Simulation summary

KBa2AsO5 (Immm) by GAM -> hole effective mass mh* harmonically averaged over directions 2.537 mₑ
Ti₃MoRh₂ (P4/mmm, #123) by DFT (r2SCAN) -> volume per atom 15.0 A^3/atom
Tl₂O (thallium(I) oxide) (P-3m1, #164) by hybrid DFT (HSE06) -> computed bandgap energy 0.85 eV
InAlBP3 (Cm) by PBE0 -> computed smallest valence-to-conduction band gap at the same k-point 2.131 eV
skippenite (Bi2Se2Te) (R-3m), at 1.5 GPa by rev-vdW-DF2 (remark: without LO-TO splitting) -> maximum zone-center phonon frequency (no LO-TO splitting) 168 1/cm [observed: Bi2Se2Te (rhombohedral tetradymite-type, R-3m) at ambient pressure: highest zone-centre phonon = 159 cm⁻¹ (300 K, polarised micro-Raman)]
SrMn₂Sb₂ (P-3m1, #164) by DFT (PBEsol) (remark: not the ground state; without LO-TO splitting) -> maximum zone-center phonon frequency (no LO-TO splitting) 241 1/cm
C₄N₆ (Cmce, #64), under 6 GPa pressure by rVV10 -> computed bandgap energy 1.02 eV
La₃CdAl₃Ge₂ (P-62m, #189) by DFT (PBEsol) -> E_form -0.57 eV/atom
zinc blende Si₀.₅Ge₀.₅ by DFT (PBEsol) -> κl,avg (300 K) 113.5 W m⁻¹ K⁻¹, average lattice thermal conductivity of the isotopically pure crystal at 300 K 155.8 W m⁻¹ K⁻¹
YTl2BiSe2S2 (P2/m) by GW (G0W0 from PBEsol) -> computed bandgap energy 1.15 eV
W3MoS4O4 (Pm) by r2SCAN+D3(BJ) -> distance from tungsten to the closest atom in its first coordination shell 1.990 Å, longest W bond length in the first coordination shell 2.068 Å
TaSbO₅ (P4/n, #85) by hybrid DFT (HSE06) -> volume per atom 13.7 A^3/atom
CoPd5 (P-62m) by TM -> N(E) within ~0.2 eV of EF 1.204 states/eV per atom, spin polarization around the Fermi energy -66.40 %, highest spin magnetic moment among all atomic sites 2.262 Bohr magnetons
AgAlSnTe₄ (I-4, #82) by PBEsol+D3(BJ) -> volume per atom 30.4 A^3/atom
Ni₄InSn₇ (P-43m, #215) by hybrid DFT (HSE06) -> volume per atom 19.9 A^3/atom
Ba₂IrNiO₆ (Fm-3m, #225), (001)-plane biaxial strain: +1% by DFT (PBEsol) -> lowest optical phonon frequency at Γ (imaginary shown as negative) 113.3 1/cm